Bi2Sr2O7 in Imma, No. 74, +0.5% biaxial strain in the (010) plane by r²SCAN => cell volume per atom 15.2 Å³/atom
PbBaI in R-3m, No. 166, +1% uniaxial strain along [11-20] by r²SCAN+D3(BJ) => cell volume per atom 43.9 Å³/atom
CaPdCu in Imma by HSE12s => cell volume per atom 18.5 Å³/atom
FrInS2 in C2/c by MS1 => cell volume per atom 37.8 Å³/atom
CaSrBa2Sb2 in P-4m2, No. 115 by optB88-vdW => cell volume per atom 39.6 Å³/atom
HfMo3S7Te in P3m1, No. 156 by LDA => cell volume per atom 18.4 Å³/atom
CuAgTi in I4mm, No. 107 by HSE06 => cell volume per atom 15.3 Å³/atom
Al4AsSb3 in Amm2, No. 38, at 1 GPa by revTPSS => cell volume per atom 27.3 Å³/atom
monoclinic nitrogen dioxide, at 2 GPa by PET-MAD-S 1.6+D3(BJ) (machine-learned potential) => cell volume per atom 11.3 Å³/atom [lab value: NO2 (P21/c) at ambient pressure: volume 13.54 Å³/atom (228 K, diffraction)]
Ti3Ru in Cmcm by optB88-vdW => cell volume per atom 15.5 Å³/atom
GaSCl in P21/m by rVV10 => cell volume per atom 24.2 Å³/atom
AgNa3Br3I in Cm, No. 8 by PET-OMat-S (machine-learned potential) => cell volume per atom 36.9 Å³/atom
Rh3Al5 in Fmm2 by PET-OMAD-S (machine-learned potential) => cell volume per atom 14.2 Å³/atom
PtPdCo2 in P4/mmm, No. 123 by PBEsol => cell volume per atom 12.8 Å³/atom
ThNBr in P4/nmm by PET-MAD-S 1.6 (machine-learned potential) => cell volume per atom 21.8 Å³/atom
ZnO in P3m1, -2.4% biaxial strain in the (0001) plane by r²SCAN => cell volume per atom 11.5 Å³/atom [lab value: unstrained ZnO (P63mc): volume 11.80 Å³/atom (diffraction)]
VZrTa10 in C2/m, No. 12 by r²SCAN => cell volume per atom 18.0 Å³/atom
Pd2YBaP2 in P-3m1, No. 164 by r²SCAN => cell volume per atom 21.5 Å³/atom
Ir5Ta in Cmmm, No. 65, -0.75% biaxial strain in the (001) plane by mBEEF => cell volume per atom 14.0 Å³/atom
lithium potassium tungstate in I-4, No. 82 by PET-OMat-S (machine-learned potential) => cell volume per atom 18.5 Å³/atom
FeLa3Sb in P4mm, No. 99 by optB88-vdW => cell volume per atom 28.8 Å³/atom
CoWGe in P63mc, No. 186 by SOGGA11 => cell volume per atom 14.4 Å³/atom
InHf3N4 in Pm-3m, No. 221 by PBEsol => cell volume per atom 11.8 Å³/atom
CuZrSi2 in P4/nmm, No. 129 by r²SCAN+rVV10 => cell volume per atom 15.4 Å³/atom
CaHfF6 in Fm-3m by PBEsol => cell volume per atom 19.1 Å³/atom
copper indium oxide in C2/m, No. 12 by r²SCAN => cell volume per atom 13.8 Å³/atom [lab value: CuInO2 (R-3m): volume 13.60 Å³/atom (diffraction)]
ZnGeO3 in Amm2, +2.4% uniaxial strain along [010] by rigid-ion Morse (force field) => cell volume per atom 14.1 Å³/atom
Pt2Co5Mn in I4/mmm, No. 139 by r²SCAN => cell volume per atom 12.6 Å³/atom
Al4SnO8 in C2/m by r²SCAN => cell volume per atom 10.6 Å³/atom
Ni2PtMo in Pmm2, No. 25 by PBEsol => cell volume per atom 12.7 Å³/atom
BiCa4Te2Br in I4/mmm, No. 139, at 2 GPa by SOGGA11 => cell volume per atom 31.8 Å³/atom
SnCdMg2S4 in R3m, No. 160 by r²SCAN => cell volume per atom 20.1 Å³/atom